Compound	Space group	Case	observed	Functional	Remark	Result
InGa₃P₃As	P3m1	-	-	r²SCAN+rVV10	-	volume 22 Å³/atom
GeSi₁₄C	P3m1	-0.8% uniaxial strain along [11-20]	-	DFT (r2SCAN)	doubtful	density of states within about 0.4 eV of the Fermi level 0.057 states/eV per atom
hcp lanthanum metal	-	+1.2% uniaxial strain along [11-20]	unstrained La (Fm-3m): volume 37.03 Å³/atom (diffraction)	DFT-PBEsol	-	volume 35 Å³/atom
Cu2O	Pn-3m	-	a = 4.27 Å (cuprite), density 6 g/cm³ (cubic, 298 K)	DFT-PBE	-	lattice constant a 4.292 Å; density 6.009 g/cm³; mean distance to the nearest neighbour 1.859 Å